First-principles data

crystal & symmetry & system & theory & volume [Å³/atom] & measured \\
\hline
trigonal GaKPH & P3m1, No. 156 & - & r2SCAN+D4 & 19.6 & - \\
orthorhombic CdBeSeTe & Pmm2, No. 25 & +1.5% biaxial strain in the (100) plane & DFT-r2SCAN & 25.9 & - \\
trigonal AuBa$_2$ & P$\bar{3}$m1, No. 164 & - & PET-OMAD-S (machine-learned potential) & 47.7 & - \\
rhombohedral zinc selenide & R3m, No. 160 & +1% biaxial strain in the (0001) plane & PET-OMat-S (machine-learned potential) & 24.0 & unstrained ZnSe (F-43m): volume = 22.55 Å³/atom (diffraction) \\
orthorhombic Ni$_5$CoNb$_2$ & C222, No. 21 & - & DFT-PBEsol & 11.9 & - \\
monoclinic Te$_3$SeO$_8$ & C2, No. 5 & at 4 GPa & r2SCAN+D3(BJ)-ATM & 13.4 & Te3SeO8 (P-1) at ambient pressure: volume = 14.64 Å³/atom (diffraction) \\
FeB-type titanium monosilicide & - & - & MACE-MPA-0 (machine-learned potential) & 14.7 & - \\
cubic InBa$_3$O & Pm$\bar{3}$m, No. 221 & +2% biaxial strain in the (001) plane & BLYP & 36.4 & - \\
Ni5Sn & Cmmm & - & DFT-r2SCAN & 11.9 & - \\
RbHS & Cmcm & at 6 GPa & DFT-PBEsol & 18.6 & - \\
rhombohedral Tl$_4$CdP$_4$S & R3m, No. 160 & at 1.5 GPa & DFT-HSE06 & 26.4 & - \\
cubic barium aluminum niobate & Fm$\bar{3}$m, No. 225 & +2% uniaxial strain along [111] & DFT-r2SCAN & 12.8 & - \\